- CsLi2BS3 in Pnma: r2SCAN+rVV10 energy of formation -1.25 eV/atom
- MgHf2Ni9 in R-3m: DFT-r2SCAN net moment 0.11 μB/atom
- Sc2GeO5 in C2/c: r2SCAN+rVV10 volume 12.6 Å³/atom; vs measured: volume 12.69 Å³/atom (diffraction)
- tetragonal Ruddlesden-Popper Sr3Hf2O7 in I4/mmm: DFT-r2SCAN energy of formation -3.51 eV/atom
- ScNi3 in Pm-3m: r2SCAN, from the Fermi surface mean plasma frequency 4.06 eV
- Sc3Ge2 in P4/mbm, (201) surface: DFT-r2SCAN surface energy 1.40 J/m2
- BaP2 in P2_1/c: r2SCAN+rVV10 bulk modulus 42 GPa
- Bi2CdTiO6 in R3: DFT-HSE06 net moment 0.00 μB/atom